Task: estimate the PBEsol result for KLiBi2Al2Ta2O12 in I4mm (remark: doubtful: it includes the strain energy of another functional's geometry).
Answer: formation energy -2.48 eV per atom

Task: estimate the PBE result for a neutral Pb$_\text{S}$ center in PbS$_2$Ta in P6$_3$/mmc (32-atom cell, from the pure elements) (remark: doubtful: it includes the strain energy of another functional's geometry).
Answer: formation energy 4.05 eV

Task: estimate the PBE result for MgNi$_2$P (100) in Pnma (12.8 Å film).
Answer: density of states within about 0.2 eV of the Fermi level 0.410 states/eV per atom

Task: estimate the PBE result for vanadium at the titanium position (site 2 of 3) in C$_2$SiTi in P3m1 (1 in 12) (remark: doubtful: the moment doesn't fit the electron count, so bands are partly filled on this k-mesh).
Answer: net spin moment of the cell 0.751 μB and largest spin moment on one atom 0.142 μB

Q: What does PBE give for GeO$_4$Ti in Pmn2$_1$ (remark: doubtful: it includes the strain energy of another functional's geometry)?
A: The formation energy is -2.29 eV per atom.

Q: What does PBEsol give for an As$_\text{Ga}$ center (next to 7 Ga) in Ga$_5$GeSn$_2$ in P3m1 (5% As)?
A: The lattice constant a is 4.140 Å, the lattice constant c is 13.01 Å, the mean distance from the doped site to its 7 nearest neighbours is 2.765 Å and the change in volume per atom is 0.788 %.

Task: estimate the PBE0@PBE result for ordered BiSbS$_{0.5}$Te$_{0.5}$Se$_2$ in Pm.
Answer: computed band gap 1.06 eV

Q: What does LDA give for a sheet of 1T-VS2 in P-3m1 (1 layer)?
A: The density of states within about 0.2 eV of the Fermi level is 0.768 states/eV per atom.

Q: What does PBE give for Ag$_2$BiCs$_3$KSb in Pm?
A: The volume is 42.8 Å³ per atom.

Task: estimate the PBE result for Pb substituting for Cu in delafossite YCuO2 in R-3m (1 in 7) (remark: doubtful: it includes the strain energy of another functional's geometry).
Answer: substitution energy 1.22 eV

Q: What does PBEsol give for SnSi2Ge3 in P1?
A: The lattice constant a is 4.057 Å, the lattice constant b is 7.033 Å and the lattice constant c is 10.73 Å.

Task: estimate the RPBE result for a (11-20) film of AgAl$_3$ (about 10 Å thick, with Mg for the outermost Ag).
Answer: work function 3.41 eV

Q: What does rSCAN give for a Se$_\text{N}$ center (next to 3 In and 3 Sc) in In$_2$N$_5$Sc$_2$Y in Cm (1 in 15)?
A: The computed widest gap near the Fermi level is 1.503 eV and the computed gap between filled and empty levels is 0.000 eV.

Q: What does PBE give for BiS$_2$ (001) in C2/m (4.4 Å film)?
A: The electron affinity is 4.12 eV.

Task: estimate the PBEsol result for AlNZr$_2$ MAX phase.
Answer: density of states within about 0.2 eV of the Fermi level 0.378 states/eV per atom

Task: estimate the r²SCAN result for a Sn$_\text{Ga}$ center (site 1 of 2) in Al$_2$GaN$_3$ in R3 (1 in 8).
Answer: computed widest gap near the Fermi level 3.033 eV and computed gap between filled and empty levels 0.000 eV
Experimentally, Al2GaN3 (alloy, P63mc) has a band gap of 4.87 eV (film, optical transmittance and reflectance).

Q: What does LDA give for C49 Si$_2$Ti (001) (8.9 Å film) (remark: doubtful)?
A: The density of states within about 0.2 eV of the Fermi level is 0.358 states/eV per atom.

Task: estimate the LDA result for In substituting for Cd in MgCdTe2 in P4/mmm (1 in 8).
Answer: lattice constant a 4.188 Å, lattice constant c 5.921 Å, mean distance from the doped site to its 6 nearest neighbours 2.957 Å and change in volume per atom 0.451 %

Q: What does r2SCAN+D4 give for a sheet of As$_4$I$_3$P$_3$ in Cm (4 layers)?
A: The density of states within about 0.2 eV of the Fermi level is 0.318 states/eV per atom.

Task: estimate the PBEsol result for the (0001) surface of SnO2 in P3121 (8.3 Å film).
Answer: surface energy 0.54 J/m²

Task: estimate the r²SCAN result for ordered Ta$_{0.5}$Nb$_{0.5}$N (110) in Cmc2$_1$ (8.2 Å film).
Answer: computed band gap 0.00 eV

Q: What does PBE give for Pt (110) (8.4 Å film)?
A: The mean distance to the nearest neighbour is 2.712 Å, the distance between the film's outermost nuclei is 6.778 Å and the shortest distance between two atoms is 2.706 Å.

Q: What does PBE give for the (110) surface of chalcopyrite ZnGeP2 in I-42d (3.9 Å film)?
A: The mean distance to the nearest neighbour is 2.272 Å, the distance between the film's outermost nuclei is 2.715 Å and the shortest distance between two atoms is 2.252 Å.

Task: estimate the GLLB-SC result for BN in Fmm2.
Answer: electron effective mass 0.52 electron masses